Calculations on BaSrMgB2S6 (space group Cm, monoclinic) (+1% biaxial strain in the (100) plane) with r2SCAN yield an a of 11.28 Å, a cell parameter along the b axis of 6.468 Å, a c-axis lattice parameter of 7.654 Å, a mass density of 3.147 g/cc, an average distance from each atom to its closest neighbor of 2.124 Å and a shortest B nearest-neighbour distance of 1.799 Å.
Calculations on Y2ScInN4 (space group Pmm2) (-1.2% uniaxial strain along [001]) with r2SCAN yield an a of 3.362 Å, a cell parameter along the b axis of 4.814 Å, a c-axis lattice parameter of 6.574 Å, a mass density of 6.144 g/cc, an average distance from each atom to its closest neighbor of 2.322 Å and a shortest Y nearest-neighbour distance of 2.340 Å.
In the lab, ZnS (4H, P63mc) at ambient pressure shows a = 3.81, c = 12.45 Å. In the lab, ZnS (hexagonal, P63mc) at ambient pressure shows a density of 4.087 g/cm³ (298 K). With HSE06, we obtain for 4H-zinc monosulfide (at 2.5 GPa) (remark: doubtful: the cell may not be fully relaxed) an a of 3.792 Å, a c-axis lattice parameter of 12.41 Å, a mass density of 4.190 g/cc, an average distance from each atom to its closest neighbor of 2.323 Å, a shortest Zn nearest-neighbour distance of 2.322 Å and a longest center-to-vertex distance in the Zn coordination polyhedron of 2.327 Å.
Experiment gives SrCuO2 (Cmcm) at ambient pressure a density of 5.32 g/cm³ (single crystal, X-ray density). Experiment gives SrCuO2 (orthorhombic zigzag-chain, Cmcm) a = 3.577, b = 16.342, c = 3.918 Å (single crystal, Cmcm setting, on the paper's own axes). With r2SCAN, we obtain for orthorhombic SrCuO2 (at 5 GPa) an a of 3.482 Å, a cell parameter along the b axis of 16.03 Å, a c-axis lattice parameter of 3.885 Å, a mass density of 5.609 g/cc, an average distance from each atom to its closest neighbor of 2.021 Å and a shortest Sr nearest-neighbour distance of 2.450 Å.
In the lab, CuAl (η, C2/m) shows a density of 5.31 g/cm³. With r2SCAN, we obtain for CuAl (space group Pm-3m) an a of 2.957 Å, a mass density of 5.816 g/cc, an average distance from each atom to its closest neighbor of 2.561 Å and a mean interatomic distance between copper and its 8 nearest neighbouring atoms of 2.561 Å.
Calculations on Ti6Nb2VZn3 (space group Cmmm, orthorhombic) (+1.2% biaxial strain in the (001) plane) with r2SCAN yield an a of 4.598 Å, a cell parameter along the b axis of 13.83 Å, a c-axis lattice parameter of 6.108 Å, a mass density of 6.159 g/cc, an average distance from each atom to its closest neighbor of 2.728 Å and a shortest V nearest-neighbour distance of 2.704 Å.
As measured, unstrained Ni3In2Se2 (R-3m) has a = 5.43, c = 14.24 Å (295 K, powder XRD). With r2SCAN, we obtain for Ni3In2Se2 (space group R-3m) (-1.5% biaxial strain in the (11-20) plane) an a of 5.377 Å, a c-axis lattice parameter of 13.95 Å, a mass density of 7.923 g/cc, an average distance from each atom to its closest neighbor of 2.395 Å, a shortest Ni nearest-neighbour distance of 2.254 Å and a longest center-to-vertex distance in the Ni coordination polyhedron of 2.263 Å.
With r2SCAN, we obtain for NbRu (space group Cmmm, orthorhombic) an a of 6.136 Å, a cell parameter along the b axis of 6.778 Å, a c-axis lattice parameter of 3.034 Å, a mass density of 10.21 g/cc, an average distance from each atom to its closest neighbor of 2.706 Å and a mean interatomic distance between niobium and its 14 nearest neighbouring atoms of 2.928 Å.
With r2SCAN, we obtain for InGaAl2N4 (space group P-42m) an a of 4.558 Å, a c-axis lattice parameter of 4.558 Å, a mass density of 5.165 g/cc and an average distance from each atom to its closest neighbor of 1.944 Å.
In experiments on Ag3AsO4 (P-43n), a = 6.132 Å (H2_1, 90 K, diffraction) and the density is 6.657 g/cm³. With r2SCAN, we obtain for trisilver arsenate (space group P-43n, cubic) an a of 6.139 Å, a mass density of 6.638 g/cc, an average distance from each atom to its closest neighbor of 1.953 Å, a shortest Ag nearest-neighbour distance of 2.372 Å and a longest center-to-vertex distance in the Ag coordination polyhedron of 2.372 Å.
Calculations on HfCuIn (space group P63mc) with r2SCAN yield an a of 4.392 Å, a c-axis lattice parameter of 6.666 Å, a mass density of 10.64 g/cc and an average distance from each atom to its closest neighbor of 2.666 Å.
With PBEsol, we obtain for Pb4MgSe2Te3 (space group R3m, rhombohedral) an a of 4.375 Å, a c-axis lattice parameter of 53.88 Å, a mass density of 7.776 g/cc and an average distance from each atom to its closest neighbor of 3.046 Å.
In the lab, AuIn2 (Fm-3m) shows a = 6.51 Å (CaF2 type) and a density of 10.3 g/cm³. With r2SCAN, we obtain for AuIn2 (space group Fm-3m) an a of 6.581 Å, a mass density of 9.942 g/cc, an average distance from each atom to its closest neighbor of 2.850 Å and a mean interatomic distance between gold and its 8 nearest neighbouring atoms of 2.850 Å.
Calculations on ZrAs2O6F2 (space group P-3m1) (at 2 GPa) with HSE06+D3 yield an a of 5.700 Å, a mass density of 4.089 g/cc, an average distance from each atom to its closest neighbor of 1.697 Å, a shortest F nearest-neighbour distance of 1.706 Å and a longest center-to-vertex distance in the F coordination polyhedron of 1.706 Å.
With HSE06, we obtain for Zn2TiGeO6 (space group R3) an a of 5.043 Å, a c-axis lattice parameter of 13.38 Å, a mass density of 5.871 g/cc and an average distance from each atom to its closest neighbor of 1.893 Å.
With r2SCAN, we obtain for In3Al2As3Sb2 (space group R3m, rhombohedral) an a of 4.330 Å, a c-axis lattice parameter of 53.20 Å, a mass density of 4.997 g/cc, an average distance from each atom to its closest neighbor of 2.606 Å, a shortest As nearest-neighbour distance of 2.455 Å and a longest center-to-vertex distance in the As coordination polyhedron of 2.662 Å.
Calculations on In3Al2As5 (space group R3m, rhombohedral) (+4.5% uniaxial strain along [0001]) with r2SCAN yield an a of 4.158 Å, a c-axis lattice parameter of 53.83 Å, a mass density of 4.779 g/cc, an average distance from each atom to its closest neighbor of 2.571 Å, a shortest Al nearest-neighbour distance of 2.508 Å and a longest center-to-vertex distance in the Al coordination polyhedron of 2.538 Å.
Calculations on KAsF4 (space group C2, monoclinic) (+1.5% biaxial strain in the (001) plane) with r2SCAN (remark: doubtful: two programs disagree under PBEsol) yield an a of 7.952 Å and a shortest As nearest-neighbour distance of 1.763 Å.
Measurements on CdTe (P63mc) find a = 4.57, c = 7.47 Å (hexagonal) and a density of 5.9 g/cm³ (wurtzite, 300 K). With HSE06, we obtain for wurtzite CdTe (space group P63mc) an a of 4.637 Å, a c-axis lattice parameter of 7.597 Å, a mass density of 5.634 g/cc, an average distance from each atom to its closest neighbor of 2.842 Å, a shortest Te nearest-neighbour distance of 2.842 Å and a longest center-to-vertex distance in the Te coordination polyhedron of 2.846 Å.
As measured, CuMoO4 (P-1) has a = 4.737, b = 4.872, c = 5.864 Å (crystal structure determination, on the paper's own axes). With r2SCAN, we obtain for cupric molybdate-III (space group P-1, triclinic) (-3% biaxial strain in the (010) plane) (remark: not the ground state; doubtful: two programs disagree under PBEsol) an a of 4.604 Å.
With r2SCAN, we obtain for ScZn2SbO6 (space group R3) (+1.2% uniaxial strain along [0001]) an a of 5.214 Å, a c-axis lattice parameter of 14.21 Å, a mass density of 5.859 g/cc, an average distance from each atom to its closest neighbor of 1.992 Å, a shortest Sc nearest-neighbour distance of 2.068 Å and a longest center-to-vertex distance in the Sc coordination polyhedron of 2.165 Å.
Calculations on YSeF (space group C2/m) with r2SCAN yield an a of 7.021 Å, a cell parameter along the b axis of 4.054 Å, a c-axis lattice parameter of 9.241 Å, a mass density of 4.878 g/cc, an average distance from each atom to its closest neighbor of 2.596 Å and a mean interatomic distance between selenium and its 4 nearest neighbouring atoms of 2.844 Å.
In the lab, CoN (F-43m) at ambient pressure shows a = 4.28 Å (powder, X-ray diffraction). With r2SCAN, we obtain for cobalt mononitride (space group F-43m, cubic) (at 12 GPa) an a of 4.158 Å, a mass density of 6.740 g/cc, an average distance from each atom to its closest neighbor of 1.800 Å, a shortest N nearest-neighbour distance of 1.800 Å, a longest center-to-vertex distance in the N coordination polyhedron of 1.800 Å and a relative volume variation of -3.966 %.
Experimentally, Ba2SnO4 (I4/mmm) has a = 4.146, c = 13.29 Å (powder X-ray diffraction). Experimentally, Ba2SnO4 (I4/mmm) has a density of 6.4 g/cm³ (nanostructure, experimental, nanocrystalline powder, hydrostatic in toluene). With r2SCAN, we obtain for Ruddlesden-Popper Ba2SnO4 (space group I4/mmm) an a of 4.159 Å, a c-axis lattice parameter of 13.31 Å, a mass density of 6.598 g/cc, an average distance from each atom to its closest neighbor of 2.235 Å, a shortest Sn nearest-neighbour distance of 2.066 Å and a longest center-to-vertex distance in the Sn coordination polyhedron of 2.079 Å.
With r2SCAN, we obtain for TiRuRhAl (space group P4mm, tetragonal) an a of 3.051 Å, a c-axis lattice parameter of 5.988 Å, a mass density of 8.306 g/cc and an average distance from each atom to its closest neighbor of 2.609 Å.
Calculations on CaMgS2O8 (space group P-3m1, trigonal) with HSE06 yield an a of 5.079 Å, a c-axis lattice parameter of 6.652 Å, a mass density of 2.866 g/cc and an average distance from each atom to its closest neighbor of 1.597 Å.
Calculations on Mg2Zn3S5 (space group Imm2, orthorhombic) with r2SCAN yield an a of 3.881 Å, a cell parameter along the b axis of 19.50 Å, a c-axis lattice parameter of 5.486 Å, a mass density of 3.239 g/cc, an average distance from each atom to its closest neighbor of 2.356 Å and a mean interatomic distance between zinc and its 4 nearest neighbouring atoms of 2.347 Å.
When unstrained Au (Fm-3m) is measured, the density is 19.32 g/cm³ (cast). When unstrained Au (fcc, Fm-3m) is measured, a = 4.078 Å (298 K). Calculations on gold (+1.5% biaxial strain in the (111) plane) with r2SCAN yield an a of 4.134 Å, a mass density of 18.53 g/cc, an average distance from each atom to its closest neighbor of 2.887 Å, a shortest Au nearest-neighbour distance of 2.887 Å and a longest center-to-vertex distance in the Au coordination polyhedron of 2.959 Å.
When PtGe2 (Pnnm) is measured, a = 5.779, b = 6.197, c = 2.914 Å (diffraction, on the paper's own axes). With r2SCAN, we obtain for platinum digermanide (space group Pnnm, orthorhombic) (+1% biaxial strain in the (001) plane) an a of 5.822 Å, a cell parameter along the b axis of 6.294 Å, a c-axis lattice parameter of 2.921 Å, a mass density of 10.56 g/cc, an average distance from each atom to its closest neighbor of 2.521 Å and a shortest Ge nearest-neighbour distance of 2.515 Å.
With r2SCAN, we obtain for full-Heusler TaFe2Al (at 16 GPa) an a of 5.752 Å, a mass density of 11.15 g/cc, an average distance from each atom to its closest neighbor of 2.491 Å, a shortest Fe nearest-neighbour distance of 2.491 Å, a longest center-to-vertex distance in the Fe coordination polyhedron of 2.491 Å and a relative volume variation of -5.722 %.
Calculations on C2BrNO (space group P-1, triclinic) with HSE06+D3 yield an a of 4.230 Å, a cell parameter along the b axis of 6.969 Å, a c-axis lattice parameter of 7.695 Å, a mass density of 2.163 g/cc and an average distance from each atom to its closest neighbor of 1.316 Å.
Calculations on Ga3Al2PAs4 (space group R3m, rhombohedral) (-1.6% uniaxial strain along [11-20]) with HSE06 yield an a of 3.986 Å, a c-axis lattice parameter of 48.98 Å, a mass density of 4.437 g/cc, an average distance from each atom to its closest neighbor of 2.419 Å, a shortest Al nearest-neighbour distance of 2.435 Å and a longest center-to-vertex distance in the Al coordination polyhedron of 2.460 Å.